Computed values

| compound | symmetry | system | method | remark | result | experiment |
|---|---|---|---|---|---|---|
| NiMo4 | Fmmm | - | SevenNet-0 (machine-learned potential) | - | B0 235 GPa | - |
| MgHf4N2O | P-6m2 | - | LAK | - | mean density of states in a window of roughly ±0.2 eV centred on EF 0.274 states/eV per atom | - |
| Cu2SrO3 | Cmmm | +3% uniaxial strain along [001] | DFT-r2SCAN | - | lattice parameter a 3.927 Å; b 11.46 Å; lattice parameter c 3.621 Å; density 5.353 g/cm^3; nearest-neighbor distance averaged over all atoms 2.022 Å; minimum first-shell coordination distance d_min of Cu 1.894 Å | Cu2SrO3 (Cmmm): a = 3.931, b = 11.563, c = 3.493 Å (powder, diffraction, on the paper's own axes) |
| Mg2Ge | Pnma | - | DFT-HSE06 | - | theoretical band gap Eg 0.00 eV | Mg2Ge (antifluorite, Fm-3m): band gap = 0.54 eV (298 K, indirect) |
| B19 PtV | - | - | DFT-PBEsol | - | V/N 13.8 A^3/atom | PtV (P4/mmm): volume = 14.08 Å³/atom (diffraction) |
| TaHfSe3Te | P3m1 | - | r2SCAN+rVV10 | - | c33 41.09 GPa; c44 13.25 GPa; νH 0.214 | - |
| Zr2InN | R3m | - | DFT-r2SCAN | - | density 7.382 g/cm^3; nearest-neighbor distance averaged over all atoms 2.484 Å; lattice parameter a 3.285 Å; lattice parameter c 22.47 Å; average nearest-neighbor distance at the 3-coordinate Zr site 2.275 Å | Zr2InN (P63/mmc): density = 7.53 g/cm³ (theoretical density from lattice parameters) |
| Zn3BeTeS3 | Imm2 | Cm order with 42% unlike pairs | DFT-HSE06 | doubtful: it includes the strain energy of another functional's geometry | total energy with respect to the R3m-ordered phase 10.28 meV/atom | - |
| SnAl2ZnO6 | R3 | R3 order with 23% unlike pairs | DFT-r2SCAN | - | formation energy per atom -2.49 eV/atom | - |
| Nb2Se | P4/nmm | - | GFN1-xTB (tight binding) | doubtful: it relaxed to a cell whose proportions differ from the given one's by over 8% | c33 121.1 GPa; c44 35.76 GPa; νH 0.265 | - |
| Al2Cu2PtIrHf2 | P-4m2 | - | DFT-r2SCAN | - | formation energy per atom -0.78 eV/atom | - |
| thortveitite-type Mn2As2O7 | - | spins alternating (001) planes | optPBE-vdW | - | magnetic moment 0.00 Bohr magnetons per atom | - |
| GaPd6W | P4/mmm | - | DFT (LDA) | - | mean density of states in a window of roughly ±0.2 eV centred on EF 0.718 states/eV per atom | - |
| CaNa2I4 | C2/m | - | DFT-HSE06 | - | theoretical band gap Eg 4.45 eV | - |
| MoNbSe4 | P-3m1 | -1% uniaxial strain along [11-20] | rev-vdW-DF2 | - | mean density of states in a window of roughly ±0.4 eV centred on EF 0.414 states/eV per atom; E_strain 1.032 meV/atom; uniaxial normal stress (compression negative) -1.463 GPa | - |
| ordered Ta0.5Nb1.5PtSi2 | Cm | - | DFT-r2SCAN | - | theoretical band gap Eg 0.00 eV | - |
| C22H18O2 | P-1 | at 2 GPa | HSE06+D3(BJ) | doubtful: the cell isn't fully relaxed | V/N 8.1 A^3/atom | C22H18O2 (P-1) at ambient pressure: volume = 9.35 Å³/atom (100 K, diffraction) |
| In4B2As5Sb | P3m1 | - | BEEF-vdW | - | formation energy per atom 0.23 eV/atom | - |
| InYSe3 | R3m | - | DFT (LDA) | - | V/N 26.8 A^3/atom | - |
| C6H18Si2Se | C2/c | - | HSE06+D3 | - | theoretical smallest direct gap 5.557 eV | - |
| Na2CsP | R-3m | - | DFT-PBEsol | - | shear modulus (VRH average) 10.06 GPa; modulus of elasticity (Hill average) 24.41 GPa; c11 50.51 GPa; c12 12.30 GPa; c13 1.36 GPa | - |
| YLiCs2I6 | Fm-3m | -1% uniaxial strain along [110] | TASK | doubtful | hole effective mass (harmonic mean over directions) 1.037 m0 | - |
| ScSeF | Pmmn | - | evGW@r2SCAN | - | theoretical smallest direct gap 4.242 eV | - |
| HgZnSSe | P2/m | - | DFT-r2SCAN | - | mean density of states in a window of roughly ±0.2 eV centred on EF 0.269 states/eV per atom | - |